Calculated properties

crystal & space group & case & experiment & method & calculated band gap [eV] \\
\hline
C2N2S3 & Pnma & at 2 GPa & - & evGW0@r²SCAN & 5.0 \\
RbKCuP & P2$_1$/m & - & - & PBEsol+U & 1.3 \\
monoclinic Cu$_2$SiS$_3$ & - & biaxially strained by +3% in the (001) plane & unstrained Cu2SiS3 (Cc): band gap 2.56 eV (powder) & HSE12 & 2.9 \\
V5Mn4Cu & P4/mmm & at 3 GPa & - & r²SCAN & 0.0 \\
Ga$_6$AlN$_3$Sb$_4$ & Imm2 & constrained to the Ga$_6$AlN$_3$As$_4$ lattice & - & optPBE-vdW & 0.0 \\
Sc$_3$IrRhGa & I4/mmm & constrained to the Sc$_3$IrRhSn lattice & - & r²SCAN & 0.0 \\
rutile SnO2 & P42/mnm & - & band gap 3.7 eV (rutile, 0 K) & HSEsol & 2.6 \\
HgInSbSe & R3m & - & - & HSEsol & 0.0 \\
Li$_5$PSe & P4/mmm & - & - & HSE & 2.0 \\
RbHg$_2$ScTe$_4$ & I222 & - & - & HSE & 2.1 \\
ZnWO$_4$ & P2/c & biaxially strained by -1% in the (010) plane & - & HSE & 4.4 \\
CoO & P4$_2$/mmc & - & - & GGA-PBEsol & 0.0 \\
GaBr$_2$ & Cm & - & - & DSH & 4.6 \\
Al8N4AsP3 & Cm & +2.25% uniaxial strain along [010], other dimensions held & - & BLYP & 0.2 \\
NbPt$_3$S$_8$ & P$\bar{3}$m1 & biaxially strained by +2.4% in the (0001) plane & - & HSE06+D3(BJ) & 0.0 \\
Na$_2$HgSiS$_3$Se & Cm & - & - & M11 & 6.5 \\
TaNi$_2$P$_2$ & P$\bar{3}$m1 & - & - & HSE & 0.0 \\
LiSr$_2$AgP$_2$ & Amm2 & - & - & r²SCAN & 0.8 \\
AcCd2BiO6 & R3 & -1.2% biaxial strain in the (0001) plane & - & HSE & 2.3 \\
HfZr$_2$GeS$_8$ & C222 & - & - & HSE & 1.2 \\
3R-WS$_2$ & - & - & optical gap 2.07 eV (3R) & GLLB-SC & 1.7 \\
Ba2LaRuO6 & #148 & - & - & GW (G0W0 from r²SCAN) & 1.9 \\
C$_2$H$_6$Cl$_5$SeTa & Cmc2$_1$ & - & - & PBE0 & 4.0 \\
TlCu3Se2 & C2/m & - & - & DFT-LDA & 0.0 \\